| compound | symmetry | case | method | result | expt. |
|---|---|---|---|---|---|
| calcium subnitride | R$\bar{3}$m, No. 166 | - | AM05 | bulk modulus B$_{0}$ 36 GPa | bulk modulus 45 GPa (synchrotron powder XRD in a diamond-anvil cell at room temperature) |
| α-titanium carbosilicide | - | - | PBE | shear modulus (isotropic average) 140 GPa; E$_{iso}$ 334 GPa; effective isotropic Poisson ratio 0.198; C11 364 GPa; C12 89.6 GPa; C13 101 GPa | shear modulus 134 GPa (ceramic), Young's modulus 338.8 GPa (hexagonal 312 MAX phase, ceramic, 300 K, ultrasonic pulse-echo), Poisson's ratio 0.192 (polycrystal, 298 K, resonant ultrasound spectroscopy) |
| B2 thallium monobromide | - | - | vdW-DF3-opt2 | computed E$_{g}$^dir 1.75 eV | smallest direct gap 3.02 eV |
| P-phase NaNbO3 | Pbcm | on the r2SCAN structure | r²SCANh | computed VBM–CBM gap 3.70 eV | band gap 3.3 eV (perovskite) |
| Na$_{2}$CdGe$_{2}$S$_{6}$ | Cc, No. 9 | - | LAK | mean atomic volume 24.7 Å³ per atom | volume 23.99 Å³/atom (296 K, diffraction) |
| wurtzite cuprous hydride | - | - | B3LYP | computed E$_{g}$^dir 3.19 eV | - |
| tetragonal barium tungsten oxide | - | - | revTPSS | mean atomic volume 16.9 Å³ per atom | - |
| inverse spinel cobalt gallate | Imma, No. 74 | - | r²SCAN+D3 | formation enthalpy -1.85 eV/atom | - |
| ytterbium(III) phosphide | Fm$\bar{3}$m, No. 225 | - | OFR2 | mean atomic volume 21.4 Å³ per atom | volume 21.39 Å³/atom (diffraction) |
| FeSi-type OsSi | P213 | - | r²SCANh | lattice constant a 4.742 Å | a = 4.729 Å (cubic FeSi type, 300 K) |
| pyrite-type osmium(IV) sulfide | Pa$\bar{3}$, No. 205 | - | HSE06+D3 | formation enthalpy -0.65 eV/atom | formation enthalpy -0.5075 eV/atom (cubic, 298 K) |
| caesium silver indium chloride double perovskite | - | on the r2SCAN+rVV10 structure | B3LYP | computed VBM–CBM gap 2.59 eV | - |
| CsBi$_{3}$Se$_{5}$ | Pnma, No. 62 | on the r2SCAN+rVV10 structure | r²SCAN with spin-orbit coupling | computed VBM–CBM gap 0.72 eV | - |
| AlB2-type magnesium diboride | P6/mmm, No. 191 | - | PET-OMat, Reuss's bound at 300 K, on a structure that the potential relaxed and DFT didn't | bulk modulus B$_{0}$ 136 GPa | bulk modulus 151 GPa (X-ray powder diffraction in diamond anvil cell) |
| strontium dinitrate | Pa$\bar{3}$, No. 205 | on the r2SCAN structure | r²SCAN with independent particles and HSE06's gap | electronic dielectric constant 2.69 | electronic permittivity 2.46 |
| Li2In2SiS6 | Cc | on the r2SCAN structure | QSGW with the vertex | computed E$_{g}$^dir 4.14 eV | band gap 3.61 eV (powder) |